Calculations on cubic CrIr₇ [#225] (biaxially strained by +1.5% in the (111) plane) with HSE yield a calculated band gap of 0.00 eV. Calculations on cubic CaGeTe₂ [#227] with M06-2X yield a calculated band gap of 4.43 eV. With HSE, we obtain for chalcopyrite zinc tin diarsenide (+1.6% axial strain in the [110] direction) a calculated band gap of 0.61 eV. Experimentally, unstrained ZnSnAs2 (I-42d) has a band gap of 0.7 eV (polycrystal, thermal gap from Arrhenius slope of high-temperature conductivity). Calculations on orthorhombic nickel monosilicide [#59] (+2.4% shear, axes [100] and [001]) with HSE yield a calculated band gap of 0.00 eV. As measured, unstrained NiSi (Pnma) has a band gap of 0 eV (metallic, no gap). With r²SCAN, we obtain for tetragonal Sc₂TiZnN [#123] (-3% axial strain in the [001] direction) a calculated band gap of 0.00 eV. Calculations on rhombohedral GeCl₃ [#148] (at a pressure of 2 GPa) with rev-vdW-DF2 yield a calculated band gap of 3.23 eV. Calculations on hexagonal NaCdCO₃F [#187] with HSE06@PBE yield a calculated band gap of 4.01 eV. With PBEsol+DMFT, we obtain for hexagonal Mg₆MnAs₂ [#189] (P6̄2m configuration, 50% heteroatomic pairs) a calculated band gap of 0.00 eV. With GW (G₀W₀@HSE06), we obtain for orthorhombic CsYHgSe₃ [#63] (-0.75% axial strain in the [010] direction) a calculated band gap of 2.82 eV. Experiment gives unstrained CsYHgSe3 (orthorhombic, Cmcm) a band gap of 2.54 eV (single crystal, (001) face, measured on (001) crystal face). With rVV10, we obtain for orthorhombic Ge₂H₆O₂S [#63] (-2.25% axial strain in the [010] direction) a calculated band gap of 2.61 eV. Calculations on Ge4Se3Te [Pm] (+1.6% uniaxial strain along [010], other dimensions held) with HSE yield a calculated band gap of 1.21 eV. With HSE, we obtain for monoclinic RbAg₂AuS₂ [#15] a calculated band gap of 2.58 eV. Calculations on IrNi12Ga3 [P4/mmm] with r²SCAN yield a calculated band gap of 0.00 eV. Calculations on cubic GeTe [Fm-3m] (at 4 GPa) with SCAN+rVV10 yield a calculated band gap of 0.00 eV. Experimentally, GeTe (R3m) at ambient pressure has an optical gap of 0.5 eV. Calculations on orthorhombic Fe₅Cd [#65] with GGA-PBEsol yield a calculated band gap of 0.00 eV. With HSE, we obtain for rhombohedral Cu₃AuSn₆ [#166] (uniaxial [0001] strain of -3%, laterally clamped) a calculated band gap of 0.00 eV. Calculations on InGa2BP4 [P1] with sX-LDA yield a calculated band gap of 0.77 eV. With HSE, we obtain for Pb5STe2Se2 [Imm2] (+1.5% uniaxial strain along [010]) a calculated band gap of 0.82 eV. Calculations on CdAs2 [I4122] (+2% biaxial strain in the (110) plane) with mBEEF yield a calculated band gap of 0.36 eV. Experiment gives unstrained CdAs2 (I4122) a band gap of 1.0 eV (298 K). Calculations on rhombohedral BaRa₂Ga₃Si₃H₃ [#146] (in the BaRa₂Al₃Si₃H₃ lattice) with revPBE0 yield a calculated band gap of 1.73 eV. Calculations on cubic BaAlBr₆ [#225] (at a pressure of 3 GPa) with r²SCAN yield a calculated band gap of 0.00 eV. With GW (G₀W₀@PBEsol), we obtain for cubic Na₂RbAsF₆ [#225] a calculated band gap of 4.82 eV. With LDA, we obtain for cubic Cu₂ZnO₄ [#227] a calculated band gap of 0.00 eV. With HSE12s, we obtain for orthorhombic KCr₂F₇ [#65] (in the KTi₂F₇ lattice) a calculated band gap of 4.12 eV. With HSE, we obtain for inverse perovskite Ca₃SnO a calculated band gap of 0.45 eV. With LDA, we obtain for Cs2MgH4 [I4/mmm] a calculated band gap of 2.76 eV. With HLE17, we obtain for orthorhombic Mg₂SeS [#26] a calculated band gap of 4.09 eV. Calculations on rhombohedral BaAl₂GeO₆ [#148] with DD-r²SCANH yield a calculated band gap of 7.14 eV. Calculations on C10H10FeN4O10 [P-1] (at 3 GPa) with HSE yield a calculated band gap of 2.17 eV. With optB88-vdW, we obtain for cubic Au₂Al₃Zn [#224] a calculated band gap of 0.00 eV. With r²SCAN+rVV10, we obtain for tetragonal WMoPd₄ [#123] a calculated band gap of 0.00 eV. Calculations on La3CuZrS7 [P63] with r²SCAN yield a calculated band gap of 2.12 eV.